| formula | symmetry | theory | shear modulus [GPa] | Young's modulus [GPa] | expt. |
|---|---|---|---|---|---|
| Ba₃Sn₂P₄ | P2₁/c, #14 | r2SCAN+rVV10 | 25 | 64 | - |
| Mg₂Zn₃SeS₄ | Cm, #8 | r2SCAN | 27 | 72 | - |
| LaZn₃As₃ | Pnma, #62 | r2SCAN+rVV10 | 41 | 104 | - |
| La₂PdAs₂ | P6₃/mmc, #194 | r2SCAN | 42 | 108 | - |
| Sn₃MoO₆ | C2/c, #15 | r2SCAN+rVV10 | 19 | 47 | - |
| Sr₂Ag₅Ga₅ | Pmmm, #47 | r2SCAN | 35 | 89 | - |
| Mg₂InPN₄ | Pmn2₁, #31 | r2SCAN | 84 | 213 | - |
| SrWN₃ | P2₁/c, #14 | r2SCAN | 44 | 112 | - |
| Pd₈GeTe₂ | R3c, #161 | r2SCAN | 29 | 81 | - |
| W2BeB | Amm2 | r2SCAN | 219 | 533 | - |
| Ti₂CN | R3̄m, #166 | r2SCAN | 209 | 502 | Ti2CN (alloy, Fm-3m): Young's modulus = 430 GPa (sound velocity) |
| Ag₃Au₂ | P1̄, #2 | r2SCAN | 29 | 82 | - |
| Ca6VO8 | Fm-3m | r2SCAN | 77 | 189 | - |
| Ca₂Al₂Sn₂O₉ | Pbcn, #60 | r2SCAN | 67 | 173 | - |
| Mg₂NiNb₂O₈ | C2/c, #15 | r2SCAN | 72 | 188 | - |
| CaTi₄O₉ | P4/n, #85 | r2SCAN | 45 | 100 | - |
| SrZn2P2 | P-3m1 | r2SCAN+rVV10 | 48 | 117 | - |
| CsSmSiS4 | P212121 | r2SCAN+rVV10 | 14 | 37 | - |
| NiTaO₃ | P1̄, #2 | r2SCAN+U | 32 | 87 | - |
| Ru₂Ir | Cmcm, #63 | r2SCAN | 196 | 496 | - |
| Hf₂Pt₃ | I4/mmm, #139 | r2SCAN+rVV10 | 72 | 194 | - |
| Lu2PtN2 | I4/mmm | r2SCAN | 105 | 264 | - |
| Mg₂NiIr₅B₂ | P4/mbm, #127 | r2SCAN | 108 | 282 | - |
| Cs3BiO3 | P213 | r2SCAN+rVV10 | 8 | 21 | - |
| BaZn₂Sn₂ | P4/nmm, #129 | r2SCAN | 26 | 68 | - |
| MgNbFe₄ | F4̄3m, #216 | r2SCAN | 88 | 219 | - |
| Hg₂BeTe₃ | Cmc2₁, #36 | r2SCAN | 20 | 52 | - |
| GdAgSn | P6₃mc, #186 | r2SCAN | 44 | 111 | - |
| CdSbS₂Cl | Pnma, #62 | r2SCAN+rVV10 | 20 | 52 | - |
| TlBrF | P4/mbm, #127 | r2SCAN | 12 | 31 | - |
| In4SbS8 | F-43m | r2SCAN+rVV10 | 7 | 21 | - |
| V₂Ga₅ | P4/mbm, #127 | r2SCAN | 85 | 201 | - |